Computed values

rhombohedral YInGa2O6 (R3, #146), biaxially strained by +3% in the (10-10) plane / DFT-PBE / volume 12.4 Å³/atom
cubic perovskite barium metatitanate, uniaxial strain ε = -0.5% along [110] / GLLB-SC / computed Eg (direct) 3.775 eV; vs measured: unstrained BaTiO3 (Pm-3m): band gap 3.41 eV (thermal gap from high-temperature equilibrium conductivity (above 600 C), conductivity minimum vs PO2)
vacancy-ordered double perovskite caesium hexachloroplumbate(IV) (Fm-3m, #225), under an applied pressure of 3 GPa / DFT-PBE (remark: doubtful) / average electronic part of the relative permittivity 3.753 / zero-frequency electronic refractive index (directional average) 1.937
delafossite LaCuO2 / DFT-PBE / enthalpy of formation -2.29 eV/atom
Mn3Ru3In2C2 (P-4m2) / RPBE / net magnetic moment μ 0.60 μ_B/atom
rhombohedral ordered In0.5Ga1.5O3 (R3, #146), biaxially strained by -0.8% in the (0001) plane / PBE0@PBE / computed Eg (direct) 4.706 eV; vs measured: In0.5Ga1.5O3 (alloy, monoclinic beta-Ga2O3 type (dominant), C2/m): band gap 4.55 eV (film)
rhombohedral ordered Sc0.5In0.5N (R-3m, #166), biaxially strained by +1.2% in the (0001) plane / DFT-PBEsol / volume 12.1 Å³/atom
monoclinic CaGa2C2 (P2/m, #10) / DFT-PBEsol / DOS within ~0.2 eV of EF 0.319 states/eV per atom
6H-SiC (P63mc), +3% uniaxial strain along [0001], other dimensions held / DFT-PBEsol (remark: doubtful: the k-points may have missed a band edge, or a crossing of bands) / electron band mass 0.68 m_0; vs measured: unstrained SiC (6H, P63mc): electron mass 0.61 m_e
PbHgSe2, 2D sheet, +0.75% in-plane biaxial strain / WC (remark: doubtful: the gap is so narrow that the bands may be inverted) / electron band mass 0.04 m_0
orthorhombic HfZrMoNb2N5 (Imm2, #44) / SevenNet-l3i5 (machine-learned potential) / lowest optical phonon frequency at Γ (imaginary shown as negative) -89.98 cm⁻¹
tetragonal SnCdS2 (P4mm, #99) / rev-vdW-DF2 / a-axis lattice constant 5.030 Å / c 3.856 Å / calculated density 5.025 g cm⁻³ / average nearest-neighbor distance 2.645 Å
stannite CZGeSe (I-42m, #121), biaxially strained by +1% in the (001) plane / DFT (LDA) / strain energy 1.021 meV per atom / average in-plane stress (σxx + σyy)/2 (tensile > 0) 0.817 GPa
HfZrCrN3 (P3m1), +1.5% uniaxial strain along [1-100] / PET-OMat-S (machine-learned potential) / volume 10.9 Å³/atom
h-boron nitride / GW (G0W0@PBE) / computed Eg (direct) 5.123 eV; vs measured: BN (hexagonal (h-BN), P63/mmc): smallest direct gap 6.45 eV (film, doped, 300 K, photocurrent excitation spectroscopy)
rhombohedral ScAl3O6 (R3, #146) / SevenNet-l3i5 (machine-learned potential) / GH 111.5 GPa / aggregate Young's modulus Y (VRH) 284.1 GPa / second-order elastic constant C11 386.0 GPa / second-order elastic constant C12 162.3 GPa / second-order elastic constant C13 112.3 GPa / second-order elastic constant C33 345.7 GPa
tetragonal cupric selenide (P4/nmm, #129), biaxially strained by +2.4% in the (001) plane / DFT (LDA) / DOS within ~0.2 eV of EF 0.685 states/eV per atom / strain energy 5.789 meV per atom / average in-plane stress (σxx + σyy)/2 (tensile > 0) 2.116 GPa
Cs4GaNbBr12 (R-3m) / SevenNet-l3i5 (machine-learned potential) / volume 40.1 Å³/atom
KNbO2S (P4mm) / DFT-PBE / volume 19.0 Å³/atom
tetragonal niobium(IV) oxide (I41/amd, #141), uniaxial strain ε = +0.5% along [110] / DFT-PBEsol / DOS within ~0.2 eV of EF 0.248 states/eV per atom / strain energy 0.194 meV per atom / axial stress under uniaxial loading (tensile positive) 1.196 GPa
wurtzite aluminium arsenide (P63mc, #186), strained +3% in shear between [0001] and [11-20] / DFT (LDA) (remark: without LO-TO splitting) / highest phonon wavenumber at q = 0 (without LO–TO splitting) 363 cm⁻¹; vs measured: unstrained AlAs (zinc blende, F-43m): highest zone-centre phonon 363 cm⁻¹ (Raman)
HfZrGeSiO8 (I-4), +1.6% biaxial strain in the (001) plane / DFT-r2SCAN / computed energy band gap 4.44 eV
tetragonal lutetium orthotantalate (P-4m2, #115) / PET-OMAD-S (machine-learned potential) / volume 11.1 Å³/atom; vs measured: LuTaO4 (P2/c): volume 11.92 Å³/atom (diffraction)
half-Heusler titanium cobalt antimonide, uniaxial strain ε = -1.2% along [110] / DFT-r2SCAN / strain energy 1.566 meV per atom / axial stress under uniaxial loading (tensile positive) -2.501 GPa
Mo2SeTe3 (P3m1), -0.75% biaxial strain in the (0001) plane / DFT (LDA) / harmonic mean of the directional hole effective masses 2.081 m_0
Zr2CN (P4mm) / DFT-PBE / volume 12.6 Å³/atom
PtPd4CoSi3 (Pm) / DFT-PBEsol / net magnetic moment μ 0.09 μ_B/atom
tetragonal monostrontium ruthenate (I4/mcm, #140), biaxially strained by -1.6% in the (001) plane / DFT-PBEsol / volume 11.7 Å³/atom; vs measured: unstrained SrRuO3 (Pnma): volume 12.08 Å³/atom (diffraction)
monoclinic AlBN2 (Cm, #8), biaxially strained by -1.6% in the (100) plane / DFT (LDA) / strain energy 7.724 meV per atom / average in-plane stress (σxx + σyy)/2 (tensile > 0) -8.775 GPa
Hf2SSeTe2 (P3m1) / optB88-vdW / DOS within ~0.2 eV of EF 0.144 states/eV per atom
CdSn2ZnO4 (Imm2) / MACE-MPA-0+D3(BJ) (machine-learned potential) (remark: without LO-TO splitting) / highest phonon wavenumber at q = 0 (without LO–TO splitting) 530 cm⁻¹
WZ indium monoarsenide / DFT-r2SCAN / volume 28.5 Å³/atom; vs measured: InAs (F-43m): volume 27.79 Å³/atom (diffraction)